- KZn₂AlS₄ in I4̄2m, #121: PET-MAD-S 1.6 (machine-learned potential) heat of formation -1.13 eV atom⁻¹
- Sc₃HfN₄ in Cmmm, #65: HSE06 Debye characteristic temperature from elastic data 760.8 K
- ZnAlSbTe in R3m: LDA heat of formation -0.26 eV atom⁻¹
- ZrTi₂AgN in P4/mmm, #123, +2% uniaxial strain along [110], other dimensions held: PBEsol (remark: without LO-TO splitting) maximum zone-center phonon frequency (no LO-TO splitting) 605 cm⁻¹
- BaIr₂Ru in R3m, #160: PBEsol lowest ω_opt(Γ) (< 0 if imaginary) 44.21 cm⁻¹
- ScVO₄ in Cmcm, #63: SevenNet-0+D3(BJ) (machine-learned potential) (remark: without LO-TO splitting) maximum zone-center phonon frequency (no LO-TO splitting) 904 cm⁻¹ [experiment: ScVO4 (I41/a): highest zone-centre phonon = 826.1 cm⁻¹ (powder, Raman)]
- Ti₂PtPd in P4/mmm, #123: MACE-MPA-0 (machine-learned potential) lowest ω_opt(Γ) (< 0 if imaginary) 82.99 cm⁻¹
- ordered Cd₀.₂₅Hg₀.₇₅Se₀.₂₅Te₀.₇₅ in R3m, #160: PBEsol heat of formation -0.22 eV atom⁻¹
- Zr₂WSi₆ in C222, #21: HSE06 density of states N(E) averaged over approximately E_F ± 0.2 eV 0.191 states/eV per atom
- ordered Sn₀.₄Si₀.₁Ge₀.₅ in Imm2, #44: PBEsol K_0 56 GPa
- NbTiN₂ in Pmc2₁, #26: PBEsol (remark: without LO-TO splitting) maximum zone-center phonon frequency (no LO-TO splitting) 577 cm⁻¹
- BaCu₂SiS₄ in I4̄2m, #121: PBEsol Debye characteristic temperature from elastic data 260.2 K